DFT results

WC predicts that NbMoPt₄(110) [Pmmm, no. 47] (6.8 Å thick film) (remark: doubtful: it includes the strain energy of another functional's geometry) has a surface energy of 2.36 J/m2.

HSE predicts that TaVWSi₆(010) [Fmm2, no. 42] (11.9 Å thick film) has a work function of 4.31 eV.

TASK predicts that a slab model of the (110) surface of BaPdS₂ (~11 Å thick, outermost Ba replaced by Pb) has an ionization energy of 4.68 eV.

r2SCAN+SOC gives Li₂WPd₉ [P4/mmm, no. 123] a density of states within about 0.4 eV of the Fermi level of 0.758 states/eV per atom.

r²SCAN gives Rb₃LuF₆ [C2/m, no. 12] a theoretical widest gap near the Fermi level of 5.819 eV and a theoretical gap between filled and empty levels of 5.819 eV.

GGA-PBEsol predicts that a neutral H interstitial in Hf6N5 [C2/m] (33-atom cell) has a density of states within about 0.4 eV of the Fermi level of 0.334 states/eV per atom.

optPBE-vdW predicts that a Cd-for-Bi substitution in BiInS₃ [Pnma, no. 62] (substituted fraction x = 1/8) (remark: doubtful: it includes the strain energy of another functional's geometry) has a substitution energy of 1.16 eV.

HSEsol gives CuSb [P21/m] a density of states within about 0.4 eV of the Fermi level of 0.326 states/eV per atom.

r²SCAN predicts that a K-for-Cs substitution in CsAgCl₃ [I4/mmm, no. 139] (substituted fraction x = 1/6) has a density of states within about 0.4 eV of the Fermi level of 0.221 states/eV per atom.

r²SCAN gives the (101) surface of LaNi4Ge2 [I4/mcm] (13.1 Å film) a surface energy of 1.47 J/m2.

PET-MAD-S 1.6 (machine-learned potential) gives a Pb-for-Sn substitution in La₃NiSn [P6₃/mmc, no. 194] (substituted fraction x = 1/6) a substitution energy of 0.13 eV.

HSE gives a neutral Si vacancy (next to 3 Zn) in La2CuZnSi2 [P-6m2] (24-atom cell, from the pure elements) (remark: doubtful: it includes the strain energy of another functional's geometry) a defect formation energy of 2.47 eV.

r²SCAN gives Zn substituting for Cu in SrCu4As2 [P42/mnm] (1 in 16) a substitution energy of -0.01 eV.

PET-OMAD-S (machine-learned potential) gives a Si-for-As substitution in Ga₄P₂AsSb [Pm, no. 6] (substituted fraction x = 1/4) a substitution energy of 1.04 eV.

r2SCAN+rVV10 gives a sheet of NbSeSI2 [P-1] (1 layer) an ionization energy of 5.48 eV.

HSE03 gives Ca₂MgO₃(010) [Immm, no. 71] (11.6 Å thick film) an electron affinity of 1.01 eV.

r²SCAN gives a Pt-for-Ag substitution (site 2 of 8) in Ag₈CuIn₅ [P3m1, no. 156] (x_Pt = 12.5%) a density of states within about 0.4 eV of the Fermi level of 0.329 states/eV per atom.

HSE gives a neutral S monovacancy (5-fold site) in K₂CaSn₂S₄ [C2/m, no. 12] (pure-element reservoirs, 27-atom supercell) a defect formation energy of 2.83 eV.

rVV10 gives a 2D sheet of SbSeCl [P6₃mc, no. 186] (2 layers thick) (remark: doubtful) an electron affinity of 6.25 eV.

HSE predicts that rocksalt SrS [Fm3̄m, no. 225] has a theoretical band gap of 3.46 eV. Experiment gives it a band gap of 4.1 eV.

PET-OMat-S (machine-learned potential) predicts that CrAs₂ [Cmc2₁, no. 36] has an energy of formation of -0.07 eV/atom.

MACE-MPA-0 (machine-learned potential) gives a substitutional Cr dopant in Ge [P3̄m1, no. 164] (substituted fraction x = 1/36) a substitution energy of 2.13 eV.

DFT-LDA gives a neutral Ag interstitial in Ag₃TaSSe₃ [R3m, no. 160] (pure-element reservoirs, 32-atom supercell) (remark: doubtful: it includes the strain energy of another functional's geometry) a defect formation energy of 1.37 eV.

GGA-PBEsol predicts that Co₃PtNi₂ [C2/m, no. 12] has a lowest optical phonon at the zone centre (negative if imaginary) of 114.9 cm⁻¹.

GGA-PBEsol gives a neutral Nb monovacancy (next to 4 Ir and 8 Ru) in Nb₃Ru₇Ir₂ [P4̄m2, no. 115] (pure-element reservoirs, 48-atom supercell) a defect formation energy of 4.88 eV.

PBEsol+DMFT predicts that Ti₃VO₈ [Immm, no. 71] has a largest lasting moment of a d shell in the paramagnet of 0.973 μB and a largest instantaneous moment of a d shell of 1.542 μB.

r²SCAN gives a Ba-for-Ca substitution (next to 5 Ca, 8 Mg and 1 Sc) in Ca₃Mg₄Sc [P4/mmm, no. 123] (substituted fraction x = 1/12) (remark: doubtful: it includes the strain energy of another functional's geometry) a substitution energy of 0.28 eV.

GW (G₀W₀@r2SCAN) predicts that a B-for-C substitution in Cs₂MgFeC₆N₆ [Fm3̄m, no. 225] (substituted fraction x = 1/12) has a theoretical widest gap near the Fermi level of 2.939 eV and a theoretical gap between filled and empty levels of 2.021 eV.

HISS predicts that VPd₅(010) [Cmmm, no. 65] (5.7 Å thick film) has a theoretical band gap of 0.00 eV.

r²SCAN predicts that Ca₄La [R3̄m, no. 166] has a volume of 41.9 Å³/atom.

rVV10 predicts that a Co-for-Sn substitution in SnSb₂Te₄ [R3̄m, no. 166] (substituted fraction x = 1/4) has a substitution energy of 1.79 eV.

HSE03 predicts that BaMg₃Ga₂(100) [C2/m, no. 12] (7.7 Å thick film) (remark: doubtful: it includes the strain energy of another functional's geometry) has a surface energy of 0.67 J/m2.